DFT results

## IrPt4 (space group I4/m), +2% uniaxial strain along [110]
r2SCAN meta-GGA results
remark: without LO-TO splitting
ω<sub>max</sub>(Γ): 176 cm-1

## monoclinic Sn<sub>3</sub>S<sub>5</sub>Se (space group Cm, No. 8)
rVV10 results
lowest q = 0 optical phonon frequency ν<sub>opt</sub> (minus sign if imaginary): 46.78 cm-1

## tetragonal ordered In<sub>0.5</sub>Al<sub>0.5</sub>Sb (space group P-4m2, No. 115), under 3 GPa
r2SCAN meta-GGA results
ΔV/V: -5.210 %

## TiMo5Al2C4 (space group P3m1)
HSE06 hybrid DFT results
calculated band-gap energy: 0.00 eV

## monoclinic PbCd<sub>4</sub>Te<sub>2</sub>Se<sub>3</sub> (space group Cm, No. 8)
PET-MAD-S 1.6+D3(BJ) (machine-learned potential) results
remark: doubtful: the cell and its end members may not have kept one structure
PbCd<sub>4</sub>Te<sub>5</sub>–PbCd<sub>4</sub>Se<sub>5</sub> mixing energy (Imm2 endmembers as reference): -6.956 meV/atom

## hexagonal BaMgOS (space group P6<sub>3</sub>mc, No. 186)
DFT (PBEsol) results
single-crystal elastic constant C13: 42.71 GPa
single-crystal elastic constant C33: 77.69 GPa
single-crystal elastic constant C44: 29.60 GPa
Hill-averaged Poisson ratio: 0.315
polycrystalline P-wave velocity: 4.813 km/s
polycrystalline transverse sound velocity: 2.504 km/s

## tetragonal SrAuSn<sub>3</sub> (space group I4mm, No. 107)
PET-OMAD-S (machine-learned potential) results
single-crystal elastic constant C11: 56.02 GPa
single-crystal elastic constant C12: 56.47 GPa
single-crystal elastic constant C13: 49.69 GPa
single-crystal elastic constant C33: 61.34 GPa
single-crystal elastic constant C44: 4.51 GPa

## wurtzite ZnTe, ε_[11-20] = -0.75%, uniaxial
DFT (PBEsol) results
E<sub>strained</sub> − E<sub>unstrained</sub>: 0.357 meV/atom
uniaxial stress (tension positive): -0.496 GPa

## rhombohedral Cd<sub>2</sub>HgMnS<sub>4</sub> (space group R3m, No. 160)
rev-vdW-DF2 results
remark: not the ground state
electronic density of states near the Fermi level (within about 0.2 eV): 0.024 states/eV per atom
spin polarization near E<sub>F</sub>: 74.71 %
maximum spin magnetic moment on a single atom: 4.236 μB

## orthorhombic IrWO<sub>5</sub> (space group Amm2, No. 38)
DFT-LDA results
electronic density of states near the Fermi level (within about 0.2 eV): 0.242 states/eV per atom

## tetragonal WTiSi<sub>4</sub> (space group P4/nmm, No. 129)
PET-OMat-S (machine-learned potential) results
formation enthalpy: -0.36 eV/atom

## rhombohedral GeBiTe<sub>3</sub> (space group R-3, No. 148), ε_[1-100] = +1.5%, uniaxial
rVV10 results
average volume per atom: 34.9 A^3/atom

## Rb2BeCdAs2 (space group P-4m2)
HSE06 hybrid DFT results
calculated direct band gap: 1.159 eV

## tetragonal CoNi<sub>4</sub>Al<sub>5</sub> (space group P4/mmm, No. 123)
DFT-LDA results
calculated band-gap energy: 0.00 eV

## trigonal SnGeSi (space group P3m1, No. 156), under biaxial strain of -2% in the (0001) plane
r2SCAN meta-GGA results
average volume per atom: 24.9 A^3/atom

## tetragonal Ca<sub>2</sub>IrAgC (space group P4/mmm, No. 123)
PET-OMat-S (machine-learned potential) results
lowest q = 0 optical phonon frequency ν<sub>opt</sub> (minus sign if imaginary): 22.41 cm-1

## tetragonal HfIr<sub>2</sub>Si<sub>2</sub> (space group I4/mmm, No. 139), keeping the HfNi<sub>2</sub>Si<sub>2</sub> lattice
HSE06 hybrid DFT results
remark: without LO-TO splitting
ω<sub>max</sub>(Γ): 727 cm-1

## tetragonal LaPdGa<sub>2</sub>Si (space group I4mm, No. 107)
PET-MAD-S 1.6 (machine-learned potential) results
formation enthalpy: -0.81 eV/atom

## cubic RbGaH<sub>4</sub> (space group F-43m, No. 216), under biaxial strain of -0.5% in the (111) plane
DFT-LDA results
average volume per atom: 15.4 A^3/atom

## tetragonal MnNiSi<sub>4</sub> (space group P4/mmm, No. 123)
DFT (PBEsol) results
calculated band-gap energy: 0.00 eV

## orthorhombic Li<sub>2</sub>SiS<sub>3</sub> (space group Cmc2<sub>1</sub>, No. 36), under 6 GPa
HSE06 hybrid DFT results
calculated band-gap energy: 4.16 eV

## LiZnN (space group F-43m), +1% uniaxial strain along [111]
PBEsol+D3 results
average volume per atom: 9.4 A^3/atom
observed: unstrained LiZnN (F-43m): volume 9.67 Å³/atom (diffraction)

## W8Hg (space group I4/mmm)
DFT (PBEsol) results
electronic density of states near the Fermi level (within about 0.2 eV): 0.742 states/eV per atom

## monoclinic CoZnSi (space group P2<sub>1</sub>/m, No. 11), keeping the CoAlSi lattice
HSE06 hybrid DFT results
remark: without LO-TO splitting
ω<sub>max</sub>(Γ): 451 cm-1

## B3 AlAs, under biaxial strain of -1.5% in the (001) plane
GFN1-xTB (tight binding) results
E<sub>strained</sub> − E<sub>unstrained</sub>: 2.475 meV/atom
avg. in-plane stress (+ = tension): -1.261 GPa

## tetragonal SbSO (space group I4/mmm, No. 139), uniaxial [110] strain of +2%, laterally clamped
r2SCAN meta-GGA results
electronic density of states near the Fermi level (within about 0.2 eV): 0.075 states/eV per atom
E<sub>strained</sub> − E<sub>unstrained</sub>: 4.407 meV/atom
uniaxial stress (tension positive): 3.934 GPa

## hexagonal WN (space group P6<sub>3</sub>mc, No. 186)
DFT (PBEsol) results
ρ<sub>ph</sub>(300 K) in the ab plane: 59.60 μΩ-cm
phonon contribution to the c-axis resistivity at 300 K: 35.35 μΩ-cm
λ<sub>ep</sub>: 1.377
average distance an electron travels between collisions at 300 K: 1.852 nm

## TiNbCu2Si4 (space group P4mm)
PET-OMAD-S (machine-learned potential) results
modulus of rigidity (Hill average): 86.36 GPa
polycrystalline Young's modulus (Hill): 215.7 GPa
single-crystal elastic constant C11: 235.8 GPa
single-crystal elastic constant C12: 129.1 GPa
single-crystal elastic constant C13: 91.63 GPa
single-crystal elastic constant C33: 204.2 GPa

## PtSnS (space group Pca21)
DFT-LDA results
remark: doubtful: it includes the strain energy of another functional's geometry
formation enthalpy: -0.69 eV/atom

## tetragonal Al<sub>2</sub>CO (space group P-4m2, No. 115), +4.5% (001) biaxial strain, out-of-plane dimension fixed
DFT (PBEsol) results
calculated direct band gap: 1.497 eV

## monoclinic Li<sub>4</sub>SnSiS<sub>6</sub> (space group Cm, No. 8)
HISS results
remark: doubtful
directional harmonic mean hole mass ⟨1/m<sub>h</sub>*⟩⁻¹: 0.804 m_e

## Sc3In2AlN6 (space group P-3m1)
r2SCAN meta-GGA results
formation enthalpy: -1.23 eV/atom